Calculated properties

- VTaNbIr intermetallic (#216), with the lattice vectors of TiTaNbIr: optB88-vdW (remark: without LO-TO splitting) top optical phonon 212 cm-1
- ZnAsS<sub>3</sub> (#12): HSE06+D3(BJ) energy of formation -0.41 eV/atom
- CoNiTe<sub>2</sub>O<sub>2</sub> (#99), (001)-plane biaxial strain: +1.2%: TASK net moment 0.58 μB/atom
- CuInSn intermetallic (#216): WC density of states within about 0.2 eV of the Fermi level 0.374 states/eV per atom, mean Fermi velocity 11.57 10⁵ m/s
- barium aluminum oxide (BaAl<sub>2</sub>O<sub>4</sub>) (#40): DFT (r2SCAN) (remark: without LO-TO splitting) top optical phonon 946 cm-1
- VPd<sub>2</sub>Al intermetallic (#225): BLYP (remark: not the ground state) density of states within about 0.2 eV of the Fermi level 1.156 states/eV per atom, mean Fermi velocity 2.400 10⁵ m/s, spin polarisation near the Fermi level 53.89 %, largest spin moment on one atom 1.845 μB
- thallium copper indium chloride (TlCu<sub>2</sub>InCl<sub>6</sub>) (#148): hybrid DFT (HSE06) (remark: without LO-TO splitting) top optical phonon 280 cm-1
- Zn<sub>2</sub>Y intermetallic (#191): DFT (PBEsol) elastic constant C13 51.78 GPa, elastic constant C33 89.04 GPa, elastic constant C44 44.18 GPa, Drude plasma energy (mean over directions) 5.280 eV, Drude plasma energy (in the basal plane) 4.660 eV, Drude plasma energy (along c) 6.341 eV
- Pt3GeSe4Te4 (Cm): r²SCAN+rVV10 energy of formation -0.35 eV/atom
- SrAg5Ga (I-4m2): DFT (r2SCAN) resistivity from phonons at 300 K (in the basal plane) 23.74 μΩ cm, resistivity from phonons at 300 K (along c) 29.98 μΩ cm, electron-phonon coupling constant λ 0.478, electrons' mean free path at 300 K 7.249 nm
- Cd6STe5 (P-3m1): MN15-L (remark: doubtful) density of states within about 0.4 eV of the Fermi level 0.298 states/eV per atom
- ordered Mg<sub>0.4</sub>Zn<sub>0.6</sub>S<sub>0.4</sub>Te<sub>0.6</sub> (#160): DFT (PBEsol) calculated smallest direct gap 0.601 eV
- sodium indium phosphide (Na<sub>3</sub>InP<sub>2</sub>) (#72): hybrid DFT (HSE06) calculated band gap 1.52 eV; vs observed: Na3InP2 (P21/c): band gap = 1.37 eV (powder, UV-Vis reflectance)
- ordered Cs<sub>0.5</sub>Rb<sub>0.5</sub>MgAs (#99): vdW-DF3-opt1 calculated smallest direct gap 1.237 eV
- Ba<sub>3</sub>Ca<sub>3</sub>SeS<sub>5</sub> (#8): hybrid DFT (HSE06) hole mass (harmonic mean over directions) 0.568 m_e, energy of mixing from BaCaS2 and BaCaSe2 in the R-3m structure 4.104 meV/atom
- Hf<sub>2</sub>Ti<sub>3</sub>Pt intermetallic (#166): DFT (r2SCAN) density of states within about 0.2 eV of the Fermi level 1.235 states/eV per atom